Task: estimate the r2SCAN result for TlBiTe₂ (No. 166).
Answer: lattice parameter a 4.554 Å and c lattice constant 23.840 Å
When TlBiTe2 (R-3m) is measured, a = 4.526, c = 23.12 Å (X-ray diffraction).

Q: What does CAM-B3LYP give for K₄Ge(P₂S₆)₂ (No. 15) (cell and ions relaxed in r2SCAN+rVV10)?
A: The theoretical minimum direct band gap is 6.02 eV.

Q: What does BEEF-vdW give for C15 CaAl₂?
A: The elastic constant C33 is 115 GPa, the elastic constant C44 is 41.8 GPa and the elastic constant C66 is 41.8 GPa.

Task: estimate the HSE06 result for Zr₂SnC MAX phase.
Answer: shear modulus of a randomly oriented polycrystal 89.7 GPa, isotropic Young's modulus 221 GPa, orientation-averaged Poisson's ratio 0.233, elastic constant C11 248 GPa, elastic constant C12 68.0 GPa and elastic constant C13 90.8 GPa
In experiments on it, the Young's modulus is 178 GPa (211 MAX phase).

Task: estimate the optB88-vdW result for rocksalt TiC (No. 225).
Answer: elastic constant C33 521 GPa, elastic constant C44 170 GPa and elastic constant C66 170 GPa
Experiment gives TiC (Fm-3m) a C44 of 175 GPa.

Task: estimate the OFR2 result for Na₂ZnGe₂Se₆ (No. 140).
Answer: formation enthalpy -0.65 eV atom⁻¹

Task: estimate the r2SCAN+U result for BaTm₂CuO₅ (No. 62) (remark: in its own antiferromagnetic order; 4f moments left out).
Answer: net magnetic moment μ 0.00 μB/atom

Task: estimate the B3LYP result for Ba3ThSe7 (Imm2).
Answer: theoretical minimum direct band gap 2.26 eV

Task: estimate the BEEF-vdW result for Rb₂CO₃ (No. 14).
Answer: lattice parameter a 6.030 Å, unit cell dimension b 10.326 Å, c lattice constant 7.536 Å and ∠(a, c) 97.21 °

Task: estimate the vdW-DF2 result for Tl (No. 194).
Answer: elastic constant C33 32.2 GPa, elastic constant C44 4.7 GPa and elastic constant C66 2.5 GPa
Measurements on it find a C33 of 52.8 GPa (hexagonal, single crystal, 298 K, adiabatic), a C44 of 7.2 GPa (α-Tl, hcp) and a C66 of 2.7 GPa (hexagonal, single crystal, 298 K).

Q: What does LDA give for skutterudite LaRu₄P₁₂?
A: The B0 is 186 GPa.
Measurements on it find a bulk modulus of 172 GPa (powder, high-pressure synchrotron XRD).

Q: What does HSE06 give for Ba6SbB3S12 (P21/c)?
A: The average volume per atom is 26.1 Å³ per atom.
As measured, it has a volume of 25.59 Å³/atom (293 K, diffraction).